GGA-PBEsol run on YMoN₃ (#15), (001) slab, d_slab = 8.6 Å finished: γ_surf = 1.52 J/m2
r²SCAN run on omega-phase Ti, (10-11) slab, d_slab = 11.4 Å finished: workfunction = 4.02 eV [observed: Ti (hcp, P63/mmc): work function = 4.17 eV (298.15 K)]
HSE run on Y₂InSn₂ (#127), (100) slab, d_slab = 7.7 Å (remark: doubtful: it includes the strain energy of another functional's geometry) finished: γ_surf = 0.76 J/m2
r²SCAN run on Sc₃Ir₂Co (#164), (10-10) slab, d_slab = 3.9 Å (remark: doubtful) finished: γ_surf = 1.91 J/m2
GGA-PBEsol run on Sn2GeSiO8 (P2/m) finished: mean atomic volume = 10.4 Å^3/atom
PET-OMAD-S (machine-learned potential) run on Sc10SbAs7Se2 (Pm) finished: mean atomic volume = 20.3 Å^3/atom
GGA-PBEsol run on CoPt₂Ni₄, (100) film, ~8 Å thick, indexed on the ordered crystal's axes, outermost Pt replaced by Pd finished: workfunction = 4.85 eV
rev-vdW-DF2 run on Li2PdI6 (P-31m) finished: c33 = 20.24 GPa, c44 = 0.73 GPa, isotropic Poisson ratio (VRH) = 0.350
WC run on Fe₄Al₃, (001) film, around 10 Å thick, {100} surface in the parent cubic setting, substitutional Si on the outermost Al sites finished: net magnetization = 1.21 μ_B/atom
r²SCAN run on ZnPo (F-43m) finished: unit-cell parameter a = 6.325 Å [observed: a = 6.28 Å]
GAM run on scheelite CaWO₄, Bi substituting for Ca, 1-in-8 replacement (remark: doubtful: it includes the strain energy of another functional's geometry) finished: substitutional energy = 5.98 eV
GGA-PBEsol run on Pb8Te, (001) film, about 10 Å thick, with Sn for the outermost Pb finished: density of electronic states g(E) within roughly 0.2 eV on either side of the Fermi level = 0.523 states/eV per atom
r²SCAN run on Hf₂ZrSiC₄ (#156), B substituting for Si, 1-in-4 replacement finished: calculated maximum bandgap in the neighbourhood of the Fermi energy = 0.360 eV, calculated E_gap (HOMO-LUMO) = 0.360 eV
PET-OMAD-S+D3(BJ) (machine-learned potential) run on Zn₅In₂Te₈ (#119) finished: VRH shear modulus G = 20.27 GPa, Young's modulus (Voigt–Reuss–Hill average) = 52.43 GPa, c11 = 76.07 GPa, c12 = 17.40 GPa, c13 = 33.76 GPa, c33 = 58.62 GPa
HSE run on Ag₂₅Ge₂ (#166), well-separated dopants (remark: doubtful: it includes the strain energy of another functional's geometry) finished: energy of the pair relative to the two isolated defects = 0.074 eV
HSE run on hexagonal YSi₂, Zn substituting for Si, 1-in-16 replacement finished: density of electronic states g(E) within roughly 0.4 eV on either side of the Fermi level = 0.406 states/eV per atom